Computed values

CoIr3 [Pm-3m], +2.4% (001) biaxial strain; vdW-DF-C09; density of states within about 0.2 eV of the Fermi energy: 1.482 states/eV per atom; ⟨v_F⟩: 3.897 10⁵ m/s; E_strain: 25.39 meV/atom; average in-plane stress (σ_xx + σ_yy)/2 (tensile > 0): 11.43 GPa
RbMgAs [P4/nmm], same cell size and shape as RbMgSb; TASK (remark: doubtful); m_h* (harmonic average over directions): 1.088 m_e
Ga2SbPAs2 [P3m1], same cell size and shape as Ga2AlPAs2; r2SCAN meta-GGA; density of states within about 0.4 eV of the Fermi energy: 0.217 states/eV per atom
La3Y2LuO9 [P3m1]; BEEF-vdW; CBM effective mass: 2.57 m_e
W2Co3NiSi6 [R3m]; vdW-DF-C09; density of states within about 0.4 eV of the Fermi energy: 0.479 states/eV per atom
Ga7AlTeSe7 [P3m1], ε_[1-100] = -0.5%, uniaxial; rev-vdW-DF2; E_strain: 0.186 meV/atom; stress along the uniaxial loading direction (positive for tension): -0.403 GPa
SbAs (antimony arsenide) [Imm2]; rev-vdW-DF2; volume: 26 Å³/atom; vs experiment: SbAs (R-3m): volume = 25.35 Å³/atom (diffraction)
CsRb3P2Br10 [Pmm2], 1 GPa; DFT (PBEsol) (remark: doubtful); CBM effective mass: 0.56 m_e
Pu2C3-type yttrium sesquicarbide, ε_[110] = -2%, uniaxial; mBEEF; density of states within about 0.4 eV of the Fermi energy: 0.277 states/eV per atom; E_strain: -1.773 meV/atom; stress along the uniaxial loading direction (positive for tension): -2.675 GPa
Pt3Co3Al2 [Pmmm]; r2SCAN meta-GGA; density of states within about 0.2 eV of the Fermi energy: 0.498 states/eV per atom; spin polarization ratio near the Fermi energy: -60.83 %; maximum local spin moment: 1.832 Bohr magnetons
GaSb (gallium antimonide) [Cmcm]; rev-vdW-DF2; K_0: 45 GPa; vs experiment: GaSb (F-43m): bulk modulus = 56 GPa (polycrystal, 298 K)
Hf2Si (dihafnium silicide) [Pnma]; HSE12; density of states within about 0.4 eV of the Fermi energy: 0.435 states/eV per atom; ΔE relative to I4/mcm: 188.9 meV/atom
TiAlO3 [R3m]; DFT (PBEsol) (remark: without LO-TO splitting); ω_max(Γ): 813 cm-1
InSnSb [I4mm]; DFT (PBEsol); ρ_calc: 7.500 g/cm^3; mean nearest-neighbor separation: 3.200 Å; lattice parameter a: 3.649 Å; unit cell dimension c: 11.81 Å; average nearest-neighbor distance at the 12-coordinate Sb site: 3.359 Å
Mg3Zn3S4Se2 [P3m1], ε_[1-100] = -1%, uniaxial; HSE06 hybrid DFT; calculated minimum direct band gap: 3.038 eV; m_h* (harmonic average over directions): 0.511 m_e; E_strain: 0.519 meV/atom; stress along the uniaxial loading direction (positive for tension): -0.676 GPa
BeCdSiO4 [I-4]; GW (G₀W₀@r2SCAN); calculated band-gap energy: 5.6 eV